Simulation summary

With PET-MAD-S 1.6 (machine-learned potential), we obtain for Cu<sub>2</sub>HgGeSSe<sub>3</sub> (Cm) a softest optical mode frequency at q = 0 (negative if unstable) of 39.21 cm^-1.
With HSE03, we obtain for Cu3Zn2Al (Cmmm) a softest optical mode frequency at q = 0 (negative if unstable) of 49.55 cm^-1.
Calculations on Ag<sub>2</sub>BiAsO<sub>6</sub> (C2) (uniaxial strain ∥ [100]: +2.4%, transverse dimensions constant) with r2SCAN yield a softest optical mode frequency at q = 0 (negative if unstable) of 61.53 cm^-1.
With rigid-ion Morse (force field), we obtain for SrCaTi2O6 (Imm2) a softest optical mode frequency at q = 0 (negative if unstable) of 29.87 cm^-1.
With PBEsol, we obtain for Ag<sub>2</sub>CdGeSe<sub>2</sub>Te<sub>2</sub> (C2) (uniaxial [010] strain of -0.5%) a softest optical mode frequency at q = 0 (negative if unstable) of 27.61 cm^-1.
With PET-MAD-S 1.6 (machine-learned potential), we obtain for Ca<sub>2</sub>ZnO<sub>2</sub>I<sub>2</sub> (C2/m) a softest optical mode frequency at q = 0 (negative if unstable) of 57.74 cm^-1.
Calculations on BeNa2SnS4 (I-4) with r2SCAN yield a softest optical mode frequency at q = 0 (negative if unstable) of 91.75 cm^-1, a mean high-frequency relative permittivity of 4.445, a n<sub>∞</sub> (orientational average) of 2.108 and a birefringence (n<sub>e</sub> − n<sub>o</sub>) of 0.019.
With r2SCAN, we obtain for Au<sub>4</sub>AgSn<sub>3</sub> (Pmm2) a softest optical mode frequency at q = 0 (negative if unstable) of 27.60 cm^-1.
Calculations on Pt<sub>5</sub>Au (P4/mmm) (pressurized to 15 GPa) with EAM (force field) yield a softest optical mode frequency at q = 0 (negative if unstable) of 55.83 cm^-1.
Calculations on Sc3InN4 (Pmmm) with PET-OMat-S+D3(BJ) (machine-learned potential) yield a softest optical mode frequency at q = 0 (negative if unstable) of 133.1 cm^-1.
Calculations on Ba<sub>2</sub>SbBr (P4/mmm) (in the Sr<sub>2</sub>SbBr lattice) with MACE-MPA-0 (machine-learned potential) yield a softest optical mode frequency at q = 0 (negative if unstable) of 28.94 cm^-1.
With r2SCAN, we obtain for TiIn<sub>3</sub> (I4/mmm) a softest optical mode frequency at q = 0 (negative if unstable) of 81.82 cm^-1.
Experiment gives HfTaNb (alloy, Im-3m) an electron–phonon coupling constant of 0.868 (by McMillan's formula, McMillan formula). Calculations on HfTaNb (P3m1) with PBEsol yield a softest optical mode frequency at q = 0 (negative if unstable) of 90.95 cm^-1, an e-ph resistivity at 300 K (I ∥ ab) of 63.67 uOhm cm, a phonon resistivity ρ<sub>ph</sub> parallel to c at T = 300 K of 37.43 uOhm cm, an electron-phonon coupling parameter of 1.233 and an electron mean free path at 300 K of 1.871 nm.
Calculations on V2Al3 (C2/m) (-2% uniaxial strain along [001]) with r2SCAN yield a softest optical mode frequency at q = 0 (negative if unstable) of 206.5 cm^-1.
Calculations on ZrPd3Au2 (Cmmm) (+2% biaxial strain in the (001) plane, other dimensions held) with PBEsol yield a softest optical mode frequency at q = 0 (negative if unstable) of 74.80 cm^-1.
With PBEsol, we obtain for TaNbVSi<sub>6</sub> (P2) a softest optical mode frequency at q = 0 (negative if unstable) of 131.2 cm^-1, an electron-phonon coupling parameter of 0.355 and an electron mean free path at 300 K of 6.242 nm.
Calculations on Sn3ZnO4 (Amm2) with r2SCAN+rVV10 yield a softest optical mode frequency at q = 0 (negative if unstable) of 77.02 cm^-1.
With r2SCAN, we obtain for BaCaAg2AsP (C2/m) a softest optical mode frequency at q = 0 (negative if unstable) of 55.07 cm^-1.
With PBEsol, we obtain for MgHg<sub>2</sub>Te<sub>3</sub> (Imm2) (pressurized to 4 GPa) a softest optical mode frequency at q = 0 (negative if unstable) of 13.80 cm^-1.
With PET-OMat-S (machine-learned potential), we obtain for Hf<sub>3</sub>SnC (Pm-3m) a softest optical mode frequency at q = 0 (negative if unstable) of 105.6 cm^-1.
With PBEsol, we obtain for HfNiC (P-62m) a softest optical mode frequency at q = 0 (negative if unstable) of 134.2 cm^-1.
With PBEsol, we obtain for Ta2Tl (I4/mmm) a softest optical mode frequency at q = 0 (negative if unstable) of 113.3 cm^-1.
Calculations on ScIrCo<sub>4</sub> (F-43m) with SevenNet-l3i5 (machine-learned potential) yield a softest optical mode frequency at q = 0 (negative if unstable) of 95.47 cm^-1.
Calculations on alpha-quartz SiO2 (P3221) (+6.75% shear strain between [1-100] and [0001]) with PET-OMAD-S (machine-learned potential) yield a softest optical mode frequency at q = 0 (negative if unstable) of 111.1 cm^-1.